First-principles data

compound; space group; case; method; vacuum work function [eV]; experimental value
Sr2Ir; Fm-3m; (110) surface, ending in half a plane of Sr2Ir over Sr2Ir; r²SCAN; 2.5; -
cubic Laves phase terbium dialuminide(111) surface; -; terminated by a half layer of Tb, with 3 Al beneath; r²SCAN; 2.7; -
ScNi2; Fd-3m; (100) surface, ending in 2 Ni over Sc; r²SCAN; 4.3; -
manganese chromium telluride (Mn₃Cr₂Te₈); P3̄m1; (101̄0) surface plane, terminated by a half layer of Te, with 2 Mn beneath; r2SCAN+rVV10; 5.2; -
Mn₅Co intermetallic; Cmmm; (110) surface plane, Mn-terminated, with Mn, Mn, Mn and Co beneath; r²SCAN; 4.0; -
Ba2CaReO6; P-1; (111) surface, ending in Ba over 3 O; r²SCAN; 2.6; -
lanthanum rhodium phosphide (LaRh₂P₂); P4/nmm; (001) surface plane, terminated by a half layer of P, with 2 Rh beneath; r²SCAN; 4.8; -
Y₈CuAl₃ intermetallic; P6₃mc; (101̄0) surface plane, terminated by a half layer of Y, with Y beneath; r²SCAN; 3.0; -
CaBiO3; R3; (10-17) surface, ending in Bi over O; r²SCAN; 4.5; -
cobalt distannide(110) surface; I4/mcm; terminated by 2 Sn, with Sn beneath; r²SCAN; 4.4; -
TaS2; R-3m; (0001) surface, ending in S over Ta; r2SCAN+rVV10; 5.2; TaS2 (P63/mmc): work function = 5.6 eV
NiAs-type CrSb; P63/mmc; (0001) surface, ending in Sb over Cr; r²SCAN; 4.6; -
gamma-pentaniobium trisilicide(101̄1) surface; -; Si-terminated, with Nb beneath; r²SCAN; 3.9; -
Zr4C3N; Pm-3m; (100) surface, ending in Zr2C2 over Zr2CN; r²SCAN; 3.5; -
Y₅Ge₃O(112̄2) surface; P6₃/mcm; Y₂Ge-terminated, with 2 Ge beneath; r²SCAN; 3.1; -
L21 Cu₂TiAl(110) surface; -; Cu₂TiAl-terminated, with Cu₂TiAl beneath; r²SCAN; 4.6; -
gallium vanadium oxide (GaV₂O₅); P1̄; (001) surface plane, terminated by a half layer of O, with 2 O and GaVO₂ beneath; r²SCAN; 4.9; -
TiPd₂ intermetallic; I4/mmm; (001) surface plane, Pd-terminated, with Ti beneath; r²SCAN; 4.6; -
BaGaN; C2/m; (20-1) surface, ending in Ba over Ba; r²SCAN; 2.2; -
YFeSi2; P21/m; (100) surface, ending in Y over Si; r²SCAN; 3.0; -
HfNi2Si2; I4/mmm; (101) surface, ending in Ni over Si; r²SCAN; 4.9; -
La2Rh5B4; Fmmm; (010) surface, ending in La2Rh over 2 B; r²SCAN; 3.5; -
Mn5Sn7; I4mm; (101) surface, ending in half a plane of Sn over Sn; r²SCAN; 4.4; -
ZrCuGe; Pnma; (001) surface, ending in Cu over Ge; r²SCAN; 4.5; -